{"formula": "B2 NiAl", "sg": "Pm-3m", "xc": "PW91", "cell volume per atom [Å^3/atom]": 12, "experiment": "volume 11.96 Å³/atom (diffraction)"}
{"formula": "Au3Ag3Sn2", "sg": "Pmm2", "xc": "PBEsol", "cell volume per atom [Å^3/atom]": 19}
{"formula": "Co2GeSi", "sg": "P2_1", "case": "+3% shear, axes [001] and [010]", "xc": "PBE", "mean nearest-neighbour (NN) spacing [Å]": 2.341, "shortest Co–X distance (X in the first shell) [Å]": 2.309, "longest Co–X distance (X = first-shell neighbor) [Å]": 2.869}
{"formula": "cristobalite-type boron phosphate", "xc": "r2SCAN", "isotropic shear modulus μ (Hill approximation) [GPa]": 65.79, "E_VRH [GPa]": 147.1, "C11 [GPa]": 159.0, "C12 [GPa]": -38.91, "C13 [GPa]": 50.69}